Computed values

La₂N₃ (I-43d) by DFT (r2SCAN) -> mean atomic volume 15.0 Å3/atom
Cu2ZnSiSe3S (Cm) by DFT (r2SCAN) -> mean atomic volume 20.3 Å3/atom
RbZr₆O₁₂ (R-3) by DFT (r2SCAN) -> mean atomic volume 15.0 Å3/atom
Li₇Ni₈CuBi₈ (Fm-3m) by r²SCAN+rVV10 -> mean atomic volume 17.6 Å3/atom
Ga₂Mo₃O₁₂ (Pbcn) by hybrid DFT (HSE06) -> mean atomic volume 16.2 Å3/atom
V₆Ni₁₆Si₇ G-phase by DFT (r2SCAN) -> mean atomic volume 11.5 Å3/atom
Pt₃₅SnS₃₆ (Pmm2) by HSEsol -> mean atomic volume 18.3 Å3/atom
CsMo₃Se₃ (P6₃/m) by r²SCAN+rVV10 -> mean atomic volume 25.4 Å3/atom
YNb₂Pd₉ (I4/mmm) by DFT (r2SCAN) -> mean atomic volume 16.0 Å3/atom
Zr₄BN₃ (Pm-3m) by DFT (r2SCAN) -> mean atomic volume 12.6 Å3/atom
K₆Bi₂O (C2/m) by r²SCAN+rVV10 -> mean atomic volume 34.5 Å3/atom
AgAl₅S₈ (P-42m) by r²SCAN+rVV10 -> mean atomic volume 21.3 Å3/atom
Mg3Zn15Ge2F40 (Pm) by hybrid DFT (HSE06) -> mean atomic volume 12.0 Å3/atom
α-Na₂S₂ by r²SCAN+rVV10 -> mean atomic volume 21.7 Å3/atom; vs lab value: Na2S2 (R-3m): volume = 26.23 Å³/atom (diffraction)
K2Ge2O5 (P21/c) by DFT (r2SCAN) -> mean atomic volume 17.6 Å3/atom
Pt₃Cu₄Be₁₆Ge (P-43m) by DFT (r2SCAN) -> mean atomic volume 9.4 Å3/atom
FeB2 (Pmma) by DFT (r2SCAN) -> mean atomic volume 7.7 Å3/atom; vs lab value: FeB2 (P6/mmm): volume = 8.12 Å³/atom (diffraction)
Ag₃(SO₄)₄ (P-1) by DFT (r2SCAN) -> mean atomic volume 14.1 Å3/atom
ordered Ga₀.₈Al₀.₂N (P-4m2) by DFT (r2SCAN) -> mean atomic volume 11.2 Å3/atom
TiGe₂O₆ (Pbcn) by DFT (r2SCAN) -> mean atomic volume 9.5 Å3/atom
CoPd7 (I4/mmm) by DFT (r2SCAN) -> mean atomic volume 14.6 Å3/atom
NbNi (R-3m) by DFT (r2SCAN) -> mean atomic volume 14.0 Å3/atom
YMo₁₅C₈ (P1) by DFT (r2SCAN) -> mean atomic volume 12.8 Å3/atom
Li2CdGeO4 (Pmn21) by DFT (r2SCAN) -> mean atomic volume 11.6 Å3/atom; vs lab value: volume = 11.65 Å³/atom (diffraction)
BiAl(BO₃)₂ (P-31c) by DFT (r2SCAN) -> mean atomic volume 10.2 Å3/atom
Ti₁₅Sn₄WO₄₀ (P1) by r²SCANh -> mean atomic volume 10.8 Å3/atom
Ge4TeSe3 (R3m) by r²SCAN+rVV10 -> mean atomic volume 24.4 Å3/atom
Hf₅Ta₂C₆O₂ (P-3m1) by DFT (PBEsol) -> mean atomic volume 12.5 Å3/atom
ZnAl₂SiAs₄ (P222₁) by hybrid DFT (HSE06) -> mean atomic volume 22.3 Å3/atom
Zr₄Mn₃Fe₃Ni₂ (R-3m) by DFT (r2SCAN) -> mean atomic volume 15.2 Å3/atom
Cu₄S₃ (R-3m) by DFT (r2SCAN) -> mean atomic volume 15.9 Å3/atom
Nb₃Cu₄Ag₂ (I4/mmm) by DFT (r2SCAN) -> mean atomic volume 15.0 Å3/atom